Relaxed structures from a DFT study of Sr on In's site in InSb (F-43m)

They can include metastable forms and reference structures, such as a clean host or a free molecule. Learned potentials proposed many of the starting structures, and made any amorphous part.

A periodic cell (In63Sb64Sr, charge -1), relaxed in r2SCAN+rVV10:
128
Lattice="-13.0415 0 13.0415 0 13.0415 13.0415 -13.0415 13.0415 0" pbc="T T T"
In -9.699 9.685 0.082
In -6.531 9.776 3.247
In -9.787 6.544 3.257
Sb -4.891 4.897 4.888
Sb -8.159 8.166 4.898
Sb -11.426 11.42 4.858
Sb -14.681 14.671 4.884
In -13.046 19.439 6.416
In -9.778 3.263 6.529
In -3.264 3.26 6.522
In -13.027 6.503 6.544
In -6.519 6.53 6.518
In -9.803 9.81 6.51
In -3.249 9.779 6.532
In -13.05 13.032 6.506
In -6.52 13.018 6.517
In -9.78 16.289 6.528
Sb -17.941 14.67 8.137
Sb -14.684 17.933 8.15
Sb -8.155 4.909 8.153
Sb -11.414 8.167 8.155
Sb -4.898 8.164 8.159
Sb -14.683 11.415 8.154
Sb -8.161 11.414 8.161
Sb -11.431 14.669 8.152
In -9.742 0.083 9.735
In -0.076 9.683 9.693
In -6.529 3.262 9.773
In -9.792 6.534 9.792
In -3.256 6.545 9.789
In -13.058 9.784 9.788
In -6.51 9.81 9.802
In -16.321 13.043 9.781
In -9.789 13.056 9.788
In -13.056 16.304 9.785
In -6.531 16.288 9.777
Sb -11.409 4.876 11.405
Sb -14.679 8.147 11.421
Sb -8.155 8.168 11.414
Sb -17.952 11.397 11.4
Sb -11.417 11.414 11.415
Sb -4.859 11.421 11.424
Sb -21.205 14.718 11.445
Sb -14.688 14.673 11.419
Sb -8.153 14.669 11.431
Sb -17.931 17.933 11.398
Sb -11.414 17.934 11.411
Sb -14.717 21.221 11.473
In -13.04 6.498 13.033
In -6.547 6.5 13.025
In -16.315 9.781 13.043
In -19.581 13.03 13.024
In -13.05 13.043 13.048
In -6.507 13.032 13.05
In -6.42 19.443 13.043
In -13.04 19.568 13.039
In -9.791 9.785 13.057
In -22.877 16.29 13.12
In -16.317 16.305 13.055
In -9.788 16.305 13.053
In -16.346 22.84 13.161
Sb -24.563 14.559 14.528
Sb -14.669 4.872 14.67
Sb -17.933 8.136 14.667
Sb -11.426 8.146 14.672
Sb -21.212 11.449 14.707
Sb -14.683 11.414 14.679
Sb -8.156 11.415 14.682
Sb -17.957 14.669 14.671
Sb -11.42 14.674 14.686
Sb -4.887 14.672 14.68
Sb -21.204 17.936 14.676
Sb -14.679 17.94 14.677
Sb -8.152 17.934 14.68
Sb -17.989 21.147 14.694
Sb -11.474 21.218 14.719
Sb -14.682 24.497 14.675
In -26.067 16.206 16.216
In -16.293 6.517 16.294
In -9.793 6.519 16.307
In -13.049 9.78 16.309
In -9.783 13.045 16.319
In -22.887 13.141 16.274
In -16.313 13.055 16.308
In -19.585 16.299 16.31
In -13.056 16.306 16.315
In -6.526 16.301 16.303
In -16.32 19.555 16.32
In -19.602 22.794 16.318
In -13.164 22.842 16.341
In -16.307 26.065 16.305
Sb -14.67 8.138 17.935
Sb -17.927 11.389 17.926
Sb -11.405 11.397 17.945
Sb -21.192 14.656 17.945
Sb -8.141 14.672 17.941
Sb -24.447 17.835 17.851
Sb -17.947 17.916 17.943
Sb -11.401 17.934 17.93
Sb -17.904 24.404 17.901
Sb -14.674 14.668 17.952
Sb -21.229 21.185 17.967
Sb -14.695 21.151 17.987
In -19.495 26.064 19.492
In -13.03 13.028 19.575
In -16.315 16.297 19.579
In -19.576 19.549 19.572
In -22.839 22.817 19.626
In -16.321 22.795 19.599
Sb -24.523 21.079 21.105
Sb -21.143 24.52 21.134
Sb -14.706 11.45 21.213
Sb -17.946 14.654 21.191
Sb -11.453 14.718 21.2
Sb -21.211 17.931 21.209
Sb -14.681 17.938 21.196
Sb -17.974 21.189 21.224
In -22.83 19.596 22.832
In -16.314 19.562 22.826
In -19.636 22.82 22.833
In -16.274 13.143 22.888
In -13.128 16.294 22.87
Sb -23.636 23.617 23.638
Sb -17.858 17.838 24.444
Sb -21.108 21.084 24.526
Sb -14.534 14.568 24.565
Sr -25.573 25.303 25.558
In -16.223 16.215 26.067

A periodic cell (In26Sb27Sr, charge -1), relaxed in r2SCAN+rVV10:
54
Lattice="9.7811 0 -9.7811 0 9.7811 -9.7811 9.7811 9.7811 0" pbc="T T T"
In 12.972 12.974 -19.505
In 16.328 16.304 -19.426
Sb 11.109 11.297 -18.23
Sb 14.638 14.622 -17.924
Sb 17.958 18.036 -17.935
In 12.833 9.864 -16.51
In 9.858 12.985 -16.357
In 9.755 6.597 -16.346
In 16.31 13.055 -16.264
In 13.067 16.284 -16.268
In 6.567 9.721 -16.205
Sb 14.502 11.401 -14.836
Sb 11.411 8.197 -14.701
Sb 11.43 14.627 -14.676
Sb 18.02 14.696 -14.712
Sb 8.177 11.453 -14.646
Sb 14.753 17.835 -14.618
In 6.587 6.421 -12.97
In 13.04 6.578 -13.045
In 3.408 9.701 -12.989
In 9.8 9.803 -13.028
In 6.592 13.093 -12.973
In 13.093 13.059 -13.011
In 9.942 16.303 -12.965
Sb 17.102 12.229 -12.243
Sb 11.448 4.921 -11.395
Sb 14.7 8.143 -11.363
Sb 8.17 8.159 -11.394
Sb 11.439 11.424 -11.385
Sb 4.936 11.45 -11.373
Sb 8.21 14.73 -11.339
Sb 14.664 14.677 -11.295
Sb 11.505 17.995 -11.347
Sr 18.782 9.98 -10.667
In 9.804 6.54 -9.758
In 3.268 6.551 -9.742
In 6.549 9.794 -9.747
In 13.074 9.81 -9.744
In 9.827 13.057 -9.726
In 6.537 3.254 -9.649
Sb 8.181 4.93 -8.091
Sb 4.891 8.197 -8.113
Sb 11.446 8.155 -8.115
Sb 8.184 11.419 -8.105
Sb 11.439 14.704 -8.096
Sb 14.702 11.374 -8.039
In 3.299 3.292 -6.462
In 6.533 6.57 -6.477
In 9.824 9.801 -6.472
Sb 4.931 4.922 -4.833
Sb 8.223 8.14 -4.822
Sb 11.532 11.351 -4.833
In 6.339 9.739 -3.438
In 0.112 3.275 -3.291

A periodic cell (In26Sb27Sr, charge -1), relaxed in r2SCAN+rVV10 with forces of up to 0.13 eV/Å left:
54
Lattice="9.7811 0 -9.7811 0 9.7811 -9.7811 9.7811 9.7811 0" pbc="T T T"
In 12.977 12.948 -19.488
In 16.361 16.304 -19.387
Sb 11.072 11.249 -18.286
Sb 14.646 14.616 -17.916
Sb 17.988 18.008 -17.845
In 12.817 9.864 -16.536
In 9.856 12.946 -16.384
In 9.797 6.557 -16.284
In 16.334 13.063 -16.257
In 13.066 16.276 -16.265
In 6.561 9.706 -16.162
Sb 14.49 11.415 -14.862
Sb 11.451 8.194 -14.678
Sb 11.414 14.611 -14.696
Sb 18.049 14.66 -14.668
Sb 8.19 11.446 -14.631
Sb 14.749 17.809 -14.594
In 6.606 6.406 -12.956
In 13.077 6.564 -13.023
In 3.417 9.706 -12.983
In 9.818 9.791 -13.02
In 6.612 13.102 -12.964
In 13.088 13.063 -13.021
In 9.966 16.31 -12.97
Sb 17.131 12.203 -12.218
Sb 11.471 4.913 -11.377
Sb 8.187 8.152 -11.386
Sb 11.454 11.42 -11.381
Sb 4.952 11.453 -11.371
Sb 14.736 8.143 -11.346
Sb 8.233 14.744 -11.331
Sb 14.67 14.66 -11.298
Sb 11.514 18.009 -11.336
Sr 18.657 9.814 -10.698
In 9.811 6.524 -9.752
In 3.287 6.55 -9.75
In 6.562 9.792 -9.748
In 13.083 9.798 -9.742
In 9.848 13.06 -9.727
In 6.533 3.234 -9.644
Sb 8.181 4.915 -8.094
Sb 4.901 8.198 -8.114
Sb 11.447 8.15 -8.112
Sb 8.196 11.424 -8.11
Sb 11.463 14.706 -8.096
Sb 14.713 11.35 -8.027
In 3.311 3.283 -6.465
In 6.545 6.568 -6.477
In 9.827 9.802 -6.471
Sb 4.947 4.913 -4.834
Sb 8.223 8.147 -4.816
Sb 11.548 11.342 -4.835
In 6.315 9.756 -3.463
In 0.144 3.231 -3.244

A periodic cell (In26Sb27Sr, charge +1), relaxed in r2SCAN+rVV10:
54
Lattice="9.7811 0 -9.7811 0 9.7811 -9.7811 9.7811 9.7811 0" pbc="T T T"
In 12.872 12.896 -19.53
Sb 11.118 11.088 -18.23
Sb 14.553 14.525 -17.94
Sb 17.373 17.856 -17.374
In 12.941 9.928 -16.395
In 16.27 13.041 -16.27
In 9.645 6.579 -16.086
Sb 11.387 14.482 -14.816
Sb 11.41 8.238 -14.657
Sb 14.668 11.358 -14.675
Sb 17.934 14.527 -14.551
Sb 14.57 17.812 -14.573
Sb 8.156 11.543 -14.531
In 13.066 13.035 -13.069
In 6.567 6.458 -12.975
In 13.021 6.596 -13.021
In 9.771 9.802 -12.989
In 16.385 9.92 -12.95
In 19.53 12.9 -12.877
Sb 12.101 17.754 -12.101
Sb 11.427 4.87 -11.429
Sb 8.172 8.132 -11.386
Sb 14.657 8.231 -11.409
Sb 11.394 11.482 -11.395
Sb 14.812 14.482 -11.392
Sb 5.064 11.596 -11.339
Sb 8.268 14.99 -11.305
Sb 18.221 11.085 -11.14
In 3.517 6.553 -9.906
In 9.786 6.452 -9.782
In 6.589 9.798 -9.77
In 12.991 9.8 -9.772
In 16.478 12.855 -9.78
In 9.792 13.14 -9.776
Sr 9.831 18.1 -9.837
In 16.1 6.571 -9.651
Sb 11.307 15.009 -8.267
Sb 11.389 8.132 -8.17
Sb 8.175 11.494 -8.153
Sb 14.524 11.553 -8.168
Sb 8.133 4.869 -8.142
Sb 4.91 8.241 -8.141
In 9.767 3.078 -6.696
In 3.179 3.574 -6.62
In 12.981 6.452 -6.568
In 9.792 9.793 -6.565
In 6.544 6.587 -6.536
In 6.26 0.375 -6.272
Sb 11.357 11.601 -5.053
Sb 4.889 5.009 -4.887
Sb 8.151 8.232 -4.899
In 9.912 6.54 -3.501
In 3.44 0.534 -3.425
In 6.619 3.563 -3.177

A periodic cell (In63Sb64Sr, charge +1), relaxed in r2SCAN+rVV10:
128
Lattice="-13.0415 0 13.0415 0 13.0415 13.0415 -13.0415 13.0415 0" pbc="T T T"
In -9.812 6.677 3.224
In -6.57 3.326 3.273
In -13.146 9.809 3.383
In -3.488 0.224 3.482
Sb -4.904 4.918 4.899
Sb -8.146 8.216 4.897
Sb -11.415 11.447 4.894
Sb -14.664 14.74 4.96
In -13.064 19.433 6.425
In -9.783 3.357 6.468
In -6.525 6.564 6.521
In -9.816 9.8 6.534
In -13.066 13.032 6.545
In -6.518 12.984 6.521
In -9.776 16.264 6.511
In -6.57 0.035 6.565
In -3.281 3.324 6.566
In -13.05 6.452 6.596
In -16.304 9.773 6.56
Sb -4.901 8.214 8.144
Sb -8.151 4.93 8.15
Sb -11.426 8.14 8.165
Sb -14.684 11.407 8.186
Sb -8.181 11.413 8.174
Sb -17.946 14.686 8.165
Sb -11.434 14.681 8.161
Sb -14.698 17.985 8.208
In -9.644 0.351 9.645
In -6.466 3.36 9.783
In -9.808 6.514 9.805
In -3.225 6.68 9.812
In -19.547 9.764 9.804
In -13.056 9.76 9.804
In -6.542 9.801 9.808
In -16.306 13.063 9.796
In -9.803 13.063 9.798
In -13.052 16.325 9.791
In -6.511 16.263 9.776
Sb -11.416 4.834 11.415
Sb -14.671 8.11 11.424
Sb -8.167 8.14 11.425
Sb -17.913 11.402 11.415
Sb -11.419 11.403 11.416
Sb -4.901 11.448 11.408
Sb -14.67 14.685 11.425
Sb -8.166 14.682 11.429
Sb -17.872 18.02 11.415
Sb -11.427 17.963 11.421
Sb -21.106 14.791 11.472
Sb -14.618 21.375 11.467
Sr -12.944 24.82 12.944
In -13.047 6.459 13.044
In -6.599 6.451 13.048
In -22.644 9.751 12.975
In -16.289 9.757 13.04
In -19.536 13.035 13.035
In -13.047 13.031 13.045
In -16.291 16.339 13.041
In -9.797 16.325 13.046
In -13.042 19.627 13.036
In -9.806 9.76 13.053
In -3.393 9.808 13.139
In -6.552 13.033 13.059
In -22.942 16.21 13.13
In -6.43 19.438 13.06
Sb -24.648 14.402 14.46
Sb -11.471 21.368 14.619
Sb -14.672 4.824 14.672
Sb -17.923 8.124 14.663
Sb -11.425 8.11 14.669
Sb -14.674 11.401 14.673
Sb -8.187 11.406 14.681
Sb -21.187 11.452 14.686
Sb -17.924 14.696 14.658
Sb -11.426 14.685 14.667
Sb -4.966 14.741 14.656
Sb -21.257 17.86 14.69
Sb -14.667 17.983 14.667
Sb -8.212 17.987 14.688
Sb -18.02 21.113 14.694
Sb -15.112 24.375 15.104
In -22.889 13.136 16.249
In -26.034 16.159 16.179
In -16.284 6.498 16.283
In -19.54 9.794 16.274
In -13.042 9.756 16.287
In -6.562 9.771 16.3
In -16.283 13.074 16.283
In -9.797 13.063 16.302
In -19.58 16.274 16.314
In -13.038 16.341 16.289
In -22.841 19.537 16.317
In -16.325 19.556 16.326
Sb -14.664 8.124 17.922
Sb -17.902 11.415 17.902
Sb -11.413 11.4 17.911
Sb -21.188 14.62 17.94
Sb -14.657 14.698 17.921
Sb -8.167 14.689 17.941
Sb -24.459 17.81 17.857
Sb -17.941 17.897 17.942
Sb -11.414 18.02 17.874
Sb -21.202 21.16 17.942
Sb -14.695 21.116 18.018
Sb -18.02 24.411 18.015
In -16.276 9.793 19.54
In -9.804 9.763 19.546
In -13.035 13.034 19.531
In -16.313 16.273 19.58
In -19.571 19.527 19.571
Sb -11.472 14.787 21.106
Sb -24.449 21.052 21.073
Sb -14.687 11.456 21.183
Sb -17.935 14.62 21.191
Sb -21.195 17.887 21.195
Sb -17.943 21.162 21.202
Sb -21.224 24.42 21.222
Sb -14.688 17.861 21.254
In -12.973 9.753 22.632
In -22.812 19.545 22.81
In -16.318 19.534 22.839
In -16.245 13.137 22.895
In -13.13 16.209 22.94
Sb -23.83 24.151 23.827
Sb -21.079 21.058 24.447
Sb -17.86 17.811 24.461
Sb -14.457 14.404 24.654
In -16.181 16.161 26.035

A periodic cell (In26Sb27Sr, charge +1), relaxed in r2SCAN+rVV10:
54
Lattice="9.7811 0 -9.7811 0 9.7811 -9.7811 9.7811 9.7811 0" pbc="T T T"
In 12.952 12.923 -19.52
In 16.323 16.314 -19.505
Sb 11.096 11.199 -18.303
Sb 18.012 18.15 -18.231
Sb 14.606 14.649 -18.019
In 9.858 12.885 -16.401
In 16.412 19.449 -16.325
Sb 14.471 11.389 -14.971
Sb 17.964 14.821 -14.966
Sb 11.404 8.139 -14.757
Sb 11.383 14.632 -14.771
Sb 8.152 11.403 -14.699
Sb 14.693 17.889 -14.73
In 16 9.888 -13.163
In 12.98 12.975 -13.167
In 16.388 16.309 -13.15
In 9.685 3.581 -13.11
In 9.789 9.763 -13.106
In 13.012 6.575 -13.032
In 6.571 13.013 -12.99
In 3.377 9.632 -12.923
In 9.932 16.218 -12.947
Sb 17.081 12.254 -11.835
Sb 14.948 14.355 -11.611
Sb 8.169 8.139 -11.451
Sb 11.409 11.384 -11.452
Sb 11.428 4.926 -11.362
Sb 14.66 8.171 -11.382
Sb 4.926 11.396 -11.364
Sb 8.177 14.667 -11.368
Sb 11.838 17.523 -11.283
In 9.795 6.581 -9.77
In 6.581 9.758 -9.778
In 13.027 9.813 -9.772
In 9.818 13.01 -9.789
In 3.603 6.195 -9.553
In 6.488 3.295 -9.226
Sb 5.016 8.118 -8.084
Sb 11.399 8.202 -8.103
Sb 8.182 11.403 -8.133
Sb 11.481 14.531 -8.075
Sb 8.25 5.033 -7.961
Sb 14.552 11.318 -7.918
In 3.041 9.757 -6.811
In 9.807 16.482 -6.812
In 13.041 6.498 -6.566
In 6.485 13.059 -6.598
In 9.793 9.832 -6.437
In 6.587 6.6 -6.276
In 3.196 3.2 -6.232
Sb 4.911 4.893 -4.773
Sb 8.243 8.26 -4.647
Sb 11.318 11.334 -4.577
Sr 9.486 9.882 -1.366

A periodic cell (In63Sb64Sr, net moment 1 μB), relaxed in r2SCAN+rVV10:
128
Lattice="-13.0415 0 13.0415 0 13.0415 13.0415 -13.0415 13.0415 0" pbc="T T T"
In -9.795 6.622 3.237
In -3.35 0.223 3.323
In -6.546 3.319 3.255
In -13.018 9.709 3.397
Sb -4.893 4.93 4.883
Sb -8.145 8.202 4.89
Sb -11.392 11.456 4.89
Sb -14.638 14.758 4.921
In -6.527 0.03 6.513
In -9.779 3.307 6.488
In -3.275 3.315 6.539
In -0.021 6.478 6.456
In -6.526 6.552 6.517
In -9.816 9.779 6.53
In -13.071 13.036 6.519
In -6.548 12.993 6.513
Sb -8.149 4.915 8.143
Sb -4.897 8.201 8.137
Sb -17.939 14.691 8.143
Sb -11.436 14.694 8.134
Sb -11.431 8.127 8.156
Sb -14.682 11.403 8.151
Sb -8.19 11.405 8.171
Sb -14.69 17.982 8.174
In -9.623 0.099 9.608
In -6.494 3.312 9.776
In -9.791 6.519 9.794
In -3.241 6.63 9.793
In -19.533 9.766 9.777
In -13.041 9.778 9.781
In -6.535 9.794 9.796
In -16.3 13.063 9.764
In -9.8 13.086 9.779
In -13.045 16.335 9.775
Sb -11.412 4.859 11.406
Sb -14.663 8.142 11.409
Sb -8.155 8.141 11.421
Sb -17.917 11.418 11.394
Sb -11.411 11.424 11.399
Sb -4.893 11.466 11.381
Sb -21.16 14.711 11.394
Sb -14.668 14.69 11.399
Sb -8.157 14.697 11.414
Sb -17.899 17.98 11.393
Sb -11.419 17.971 11.405
Sb -14.612 21.313 11.412
In -22.754 9.822 12.932
In -19.518 6.491 13.041
In -13.048 6.483 13.033
In -3.431 9.698 13.02
In -16.291 9.786 13.026
In -9.794 9.78 13.03
In -19.562 13.041 13.014
In -6.542 13.04 13.045
In -13.041 13.051 13.029
In -16.301 16.322 13.024
In -9.79 16.336 13.034
In -19.669 19.439 13.031
In -13.055 19.604 13.039
In -22.934 16.175 13.058
Sr -13.381 25.116 13.227
Sb -24.641 14.485 14.515
Sb -11.422 8.141 14.649
Sb -17.933 14.684 14.643
Sb -4.938 14.763 14.608
Sb -11.417 21.293 14.605
Sb -14.677 4.865 14.669
Sb -17.926 8.163 14.659
Sb -21.203 11.442 14.66
Sb -14.671 11.424 14.66
Sb -8.164 11.408 14.669
Sb -11.412 14.69 14.658
Sb -21.281 17.819 14.661
Sb -14.67 17.953 14.66
Sb -8.182 17.984 14.671
Sb -18.054 21.072 14.652
Sb -15.358 23.908 15.35
In -22.869 13.137 16.231
In -26.008 16.253 16.214
In -16.286 6.535 16.279
In -9.779 6.516 16.272
In -19.56 9.814 16.274
In -13.036 9.786 16.277
In -6.512 9.787 16.287
In -16.293 13.075 16.282
In -9.776 13.065 16.289
In -19.569 16.282 16.302
In -13.032 16.328 16.291
In -16.306 19.572 16.296
Sb -14.67 8.169 17.918
Sb -17.917 11.426 17.908
Sb -11.405 11.419 17.905
Sb -21.195 14.648 17.93
Sb -14.658 14.69 17.918
Sb -8.148 14.695 17.922
Sb -24.449 17.908 17.885
Sb -17.933 17.921 17.916
Sb -11.396 17.977 17.895
Sb -21.184 21.178 17.902
Sb -17.947 24.488 17.931
Sb -14.657 21.086 18.025
In -9.795 9.758 19.518
In -13.03 13.045 19.543
In -22.825 16.297 19.539
In -19.566 19.547 19.547
In -16.299 22.826 19.534
In -16.283 9.818 19.559
In -16.329 16.274 19.555
In -13.045 19.452 19.64
Sb -11.409 14.712 21.145
Sb -24.449 21.131 21.118
Sb -21.141 24.401 21.121
Sb -14.666 11.448 21.197
Sb -17.961 14.639 21.17
Sb -14.689 17.841 21.241
Sb -21.195 17.919 21.178
Sb -17.922 21.183 21.163
In -12.924 9.824 22.735
In -16.247 13.153 22.846
In -19.556 16.296 22.804
In -22.811 19.57 22.802
In -16.291 19.567 22.802
In -13.066 16.225 22.884
Sb -24.208 24.473 24.207
Sb -17.912 17.921 24.425
Sb -21.137 21.146 24.436
Sb -14.545 14.553 24.583
In -16.241 16.282 25.99

A periodic cell (In63Sb64Sr, net moment 1 μB), relaxed in r2SCAN+rVV10:
128
Lattice="-13.0415 0 13.0415 0 13.0415 13.0415 -13.0415 13.0415 0" pbc="T T T"
In -13.025 16.18 3.17
In -6.549 3.302 3.258
In -9.805 6.614 3.25
In -3.427 0.085 3.421
Sb -4.896 4.906 4.894
Sb -8.148 8.191 4.899
Sb -11.423 11.431 4.876
Sb -14.687 14.699 4.931
In -13.042 19.434 6.424
In -6.52 0.026 6.515
In -9.777 3.309 6.5
In -6.52 6.543 6.519
In -9.807 9.807 6.52
In -13.06 13.031 6.526
In -6.509 12.981 6.506
In -9.765 16.266 6.518
In -3.264 3.303 6.551
In -13.035 6.479 6.572
In -16.298 9.758 6.558
Sb -4.9 8.192 8.146
Sb -8.152 4.921 8.154
Sb -11.419 8.156 8.159
Sb -14.683 11.412 8.173
Sb -8.174 11.418 8.165
Sb -17.939 14.688 8.152
Sb -11.434 14.677 8.154
Sb -14.689 17.974 8.185
In -9.703 0.218 9.701
In -6.498 3.31 9.78
In -9.802 6.524 9.8
In -3.247 6.622 9.804
In -13.055 9.773 9.797
In -6.528 9.806 9.798
In -16.318 13.054 9.788
In -9.797 13.066 9.793
In -13.059 16.314 9.782
In -6.514 16.264 9.764
In -9.78 19.554 9.78
Sb -11.412 4.852 11.406
Sb -14.669 8.126 11.422
Sb -8.162 8.158 11.416
Sb -17.929 11.391 11.403
Sb -11.419 11.414 11.415
Sb -4.885 11.431 11.415
Sb -14.681 14.681 11.418
Sb -8.158 14.678 11.429
Sb -11.422 17.94 11.416
Sb -17.904 17.978 11.405
Sb -21.152 14.75 11.461
Sb -14.667 21.3 11.474
Sr -12.774 25.106 12.749
In -13.043 6.469 13.039
In -6.577 6.479 13.031
In -16.296 9.763 13.041
In -19.553 13.021 13.023
In -13.051 13.04 13.043
In -3.178 16.194 13.019
In -16.302 16.326 13.044
In -6.439 19.442 13.045
In -13.039 19.595 13.032
In -22.679 9.698 13.065
In -9.801 9.776 13.051
In -6.532 13.032 13.055
In -22.9 16.256 13.123
In -9.791 16.313 13.052
In -3.343 9.814 13.155
Sb -24.593 14.502 14.509
Sb -14.674 4.846 14.674
Sb -17.924 8.118 14.657
Sb -11.427 8.127 14.665
Sb -21.19 11.446 14.697
Sb -14.679 11.411 14.671
Sb -8.175 11.413 14.68
Sb -17.938 14.682 14.654
Sb -11.423 14.678 14.675
Sb -4.931 14.701 14.678
Sb -21.228 17.904 14.685
Sb -14.671 17.962 14.67
Sb -8.191 17.97 14.687
Sb -18 21.131 14.686
Sb -11.476 21.289 14.668
Sb -14.912 24.475 14.901
In -16.286 6.507 16.292
In -19.548 9.771 16.274
In -13.047 9.767 16.288
In -6.565 9.755 16.298
In -22.883 13.132 16.266
In -16.294 13.072 16.289
In -9.79 13.056 16.313
In -19.577 16.285 16.305
In -13.044 16.326 16.299
In -22.846 19.547 16.314
In -16.319 19.563 16.319
In -13.161 22.857 16.37
Sb -14.654 8.126 17.926
Sb -17.901 11.392 17.9
Sb -11.406 11.391 17.922
Sb -21.176 14.631 17.939
Sb -14.659 14.683 17.931
Sb -8.153 14.69 17.934
Sb -24.453 17.812 17.86
Sb -17.936 17.905 17.934
Sb -11.406 17.973 17.907
Sb -14.684 21.136 17.994
Sb -21.216 21.167 17.95
Sb -17.995 24.39 17.99
In -16.274 9.777 19.55
In -13.025 13.026 19.542
In -16.31 16.282 19.575
In -19.567 19.534 19.563
In -22.832 22.814 19.582
Sb -11.462 14.748 21.148
Sb -24.47 21.064 21.085
Sb -14.693 11.452 21.188
Sb -17.937 14.627 21.178
Sb -21.196 17.907 21.197
Sb -14.689 17.904 21.223
Sb -17.951 21.17 21.208
Sb -21.184 24.481 21.18
In -13.058 9.696 22.666
In -16.32 19.545 22.842
In -19.585 22.813 22.826
In -16.263 13.13 22.886
In -13.128 16.255 22.891
Sb -23.758 23.894 23.758
Sb -17.871 17.821 24.451
Sb -21.093 21.073 24.47
Sb -14.516 14.514 24.593

A periodic cell (In26Sb27Sr, net moment 1 μB), relaxed in HSE06:
54
Lattice="9.7811 0 -9.7811 0 9.7811 -9.7811 9.7811 9.7811 0" pbc="T T T"
Sb 11.222 11.205 -18.174
Sb 14.597 14.638 -17.915
Sb 17.667 17.962 -17.654
In 12.955 9.912 -16.361
In 16.273 13.072 -16.271
In 9.673 6.592 -16.186
Sb 11.375 14.518 -14.806
Sb 11.398 8.228 -14.663
Sb 14.659 11.402 -14.67
Sb 8.128 11.491 -14.614
Sb 17.907 14.647 -14.597
Sb 14.573 17.923 -14.575
In 6.507 6.517 -12.988
In 13.015 6.609 -13.006
In 9.757 9.823 -13.016
In 16.349 9.917 -12.961
In 13.044 13.06 -13.046
In 9.711 3.241 -12.934
Sb 12.138 17.398 -12.137
Sb 11.41 4.912 -11.406
Sb 8.146 8.169 -11.393
Sb 14.67 8.228 -11.389
Sb 11.396 11.461 -11.394
Sb 14.793 14.523 -11.373
Sb 4.955 11.549 -11.346
Sb 8.181 14.844 -11.334
Sb 18.153 11.231 -11.238
Sr 10.011 18.458 -10.076
In 6.662 3.115 -9.771
In 3.461 6.446 -9.769
In 9.775 6.52 -9.771
In 6.538 9.813 -9.771
In 13.02 9.825 -9.752
In 9.782 13.105 -9.771
In 12.93 3.224 -9.71
In 16.199 6.591 -9.664
Sb 11.338 14.845 -8.169
Sb 8.148 4.885 -8.144
Sb 4.895 8.219 -8.126
Sb 11.395 8.171 -8.144
Sb 8.148 11.477 -8.14
Sb 14.612 11.495 -8.123
In 9.776 3.101 -6.673
In 3.224 3.428 -6.541
In 12.997 6.513 -6.513
In 6.534 6.557 -6.524
In 9.781 9.815 -6.527
In 6.352 0.15 -6.351
Sb 4.875 4.992 -4.867
Sb 8.134 8.22 -4.885
Sb 11.351 11.553 -4.943
In 9.779 6.436 -3.466
In 3.287 0.319 -3.279
In 6.553 3.426 -3.219

A periodic cell (In26Sb27Sr, charge -1), relaxed in HSE06 with forces of up to 0.10 eV/Å left:
54
Lattice="9.7811 0 -9.7811 0 9.7811 -9.7811 9.7811 9.7811 0" pbc="T T T"
In 16.219 16.224 -19.248
Sb 10.934 11.019 -18.411
Sb 14.494 14.483 -17.958
Sb 17.952 17.968 -17.765
In 12.789 9.877 -16.555
In 16.273 13.031 -16.305
In 13.02 16.247 -16.32
In 9.772 6.515 -16.218
In 6.507 9.771 -16.202
Sb 14.516 11.381 -14.827
Sb 11.383 14.488 -14.841
Sb 11.446 8.189 -14.667
Sb 17.913 14.639 -14.661
Sb 14.652 17.877 -14.679
Sb 8.16 11.455 -14.637
In 16.284 10.155 -13.061
In 13.041 13.033 -13.07
In 10.104 16.236 -13.112
In 9.807 3.347 -13.002
In 6.534 6.515 -13.024
In 13.138 6.649 -12.985
In 3.354 9.778 -13.041
In 9.8 9.798 -13.031
In 6.596 13.149 -12.974
Sb 11.48 4.967 -11.398
Sb 8.163 8.163 -11.4
Sb 11.436 11.422 -11.378
Sb 4.934 11.461 -11.401
Sb 14.68 14.64 -11.424
Sb 11.574 17.983 -11.367
Sb 14.817 8.235 -11.331
Sb 18.075 11.552 -11.265
Sb 8.229 14.796 -11.334
In 12.805 3.033 -9.785
In 3.347 6.519 -9.781
In 9.809 6.548 -9.755
In 6.536 9.801 -9.761
In 6.558 3.345 -9.75
In 13.115 9.839 -9.722
In 9.836 13.086 -9.731
Sb 8.168 4.967 -8.083
Sb 4.902 8.194 -8.111
Sb 11.439 8.197 -8.124
Sb 8.19 11.425 -8.125
Sb 14.738 11.471 -8.083
Sb 11.458 14.733 -8.104
In 9.783 3.037 -6.755
In 3.31 3.324 -6.47
In 6.585 6.651 -6.422
In 9.845 9.842 -6.446
Sb 4.948 4.974 -4.837
Sb 11.478 11.473 -4.819
Sb 8.237 8.238 -4.742
Sr 8.537 8.483 -1.235

A periodic cell (In26Sb27Sr, charge +1), relaxed in DD-RSH-CAM:
54
Lattice="9.7811 0 -9.7811 0 9.7811 -9.7811 9.7811 9.7811 0" pbc="T T T"
In 12.887 12.937 -19.493
Sb 11.135 11.079 -18.267
Sb 14.611 14.576 -17.957
Sb 17.497 18.059 -17.511
In 12.928 9.928 -16.398
In 16.273 13.035 -16.279
In 9.617 6.651 -16.173
Sb 11.348 14.415 -14.846
Sb 11.404 8.234 -14.674
Sb 14.671 11.352 -14.684
Sb 8.094 11.496 -14.554
Sb 17.941 14.584 -14.618
Sb 14.397 17.706 -14.411
In 13.054 13.019 -13.075
In 13.011 6.603 -13.019
In 9.759 9.801 -13.011
In 6.566 6.403 -12.95
In 16.385 9.924 -12.941
In 19.483 12.946 -12.902
Sb 12.232 17.683 -12.248
Sb 11.425 4.862 -11.435
Sb 8.163 8.126 -11.398
Sb 14.667 8.229 -11.411
Sb 11.39 11.459 -11.403
Sb 14.822 14.415 -11.367
Sb 5.085 11.646 -11.308
Sb 8.294 15.015 -11.315
Sb 18.251 11.085 -11.158
Sr 9.941 18.131 -9.96
In 3.559 6.523 -9.912
In 9.783 6.448 -9.794
In 6.588 9.792 -9.773
In 13.001 9.798 -9.772
In 9.805 13.144 -9.798
In 16.491 12.782 -9.738
In 16.174 6.638 -9.634
Sb 11.305 15.035 -8.302
Sb 8.134 4.851 -8.154
Sb 11.388 8.123 -8.175
Sb 8.18 11.504 -8.171
Sb 4.905 8.243 -8.139
Sb 14.527 11.51 -8.114
In 9.717 3.001 -6.729
In 3.179 3.592 -6.644
In 12.945 6.398 -6.584
In 9.784 9.789 -6.58
In 6.546 6.569 -6.547
In 6.142 0.239 -6.169
Sb 11.312 11.65 -5.083
Sb 4.883 5.015 -4.887
Sb 8.14 8.237 -4.907
In 9.905 6.51 -3.561
In 3.347 0.671 -3.343
In 6.641 3.578 -3.191
